Pd₃PtSi₂Ge₂ (Cmc2₁); DFT-r2SCAN; formation energy -0.50 eV per atom
NaTmO2 (I41/amd), (001) surface, 5.1 Å film; DFT-PBE; computed band gap 0.36 eV
perovskite ScLaO₃, neutral lanthanum-site vacancy, 40-atom cell, chemical potentials of the pure elements; SevenNet-0 (machine-learned potential); formation energy 12.04 eV
Be₂KBO₃F₂ (R32), neutral boron-site vacancy, periodic cell with 36 atoms; DFT-PBEsol; mean outward shift of the defect site's first shell of neighbours 0.067 Å; largest shift of a host atom 0.358 Å
Si₄Ge₃Sn (P1), gallium on the tin site, site fraction 1/4; DFT-r2SCAN; lattice constant a 3.947 Å; lattice constant b 6.910 Å; lattice constant c 6.930 Å; mean distance from the doped site to its 4 nearest neighbours 2.422 Å; change in volume per atom -1.504 %
Mo₂W(1 1 0) surface (I4/mmm), 6.7-Å-thick slab; DFT-PBEsol; work function 4.82 eV
Te (Pm3̄m); PET-OMAD-S (machine-learned potential); volume 31.1 Å³ per atom; vs experimental value: Te (P3121): volume = 33.99 Å³/atom (diffraction)
TiSi(1 0 0) surface (Cmmm), 9.0-Å-thick slab; DFT-PBEsol; surface energy 1.78 J/m²
BaSn (Cmcm), (001) surface, 9.5 Å film; SevenNet-l3i5 (machine-learned potential); surface energy 0.31 J/m²
MoN(101̄0) surface (P6₃/mmc), 9.8-Å-thick slab; DFT-PBEsol; surface energy 2.26 J/m²
ZrHfO₄(0 1 0) surface (Pmmn), 7.1-Å-thick slab; SevenNet-l3i5 (machine-learned potential); surface energy 0.89 J/m²
rhombohedral Sb (R-3m), (0001) surface, 18.4 Å film; DFT (LDA) (remark: doubtful: it includes the strain energy of another functional's geometry); surface energy 0.35 J/m²